[DFT-PBEsol] Al₂BeN₄Si in I4̄2m: mean atomic volume = 9 Å3/atom
[r2SCAN+SOC] Ag₂CdGeS₃Se in Cm (remark: doubtful: it includes the strain energy of another functional's geometry): formation energy = -0.4 eV/atom
[optB88-vdW] S₄SeSn in P2/m: bulk modulus = 37 GPa
[PET-OMat-S (machine-learned potential)] Ga₃Si₅Ti₄ in Cm (remark: without LO-TO splitting): highest-frequency Γ mode without LO–TO splitting = 370 cm^-1
[DFT-HSE06] TiZn₂Zr in P4mm: calculated energy band gap = 0.0 eV
[DFT (LDA)] CaIr₂Y in P4/mmm (remark: doubtful): Fermi velocity averaged over the Fermi surface = 6.470 10⁵ m/s
[WC] Bi₂Cd₂Mg in P3̄m1: minimum optical phonon frequency ω_min at the Γ point (imaginary modes negative) = 37.45 cm^-1
[DFT-PBEsol] CuS₂Sc in I4̄2d, +2.25% [001]/[110] shear strain: calculated energy band gap = 1.1 eV [experiment: unstrained CuS2Sc (P3m1): band gap 2.05 eV (powder, diffuse reflection spectroscopy)]
[DFT-r2SCAN] AsAu₂Ca₂Sb in P3m1: minimum optical phonon frequency ω_min at the Γ point (imaginary modes negative) = 47.57 cm^-1
[DFT-r2SCAN] Cd₂Te₅Zn₃ in R3m: mean atomic volume = 31 Å3/atom
[DFT-r2SCAN] AlB2-type B₂V: mean atomic volume = 8 Å3/atom [experiment: volume 7.82 Å³/atom (diffraction)]
[DFT-HSE06] K2CdCl4 in C2/m: calculated energy band gap = 5.0 eV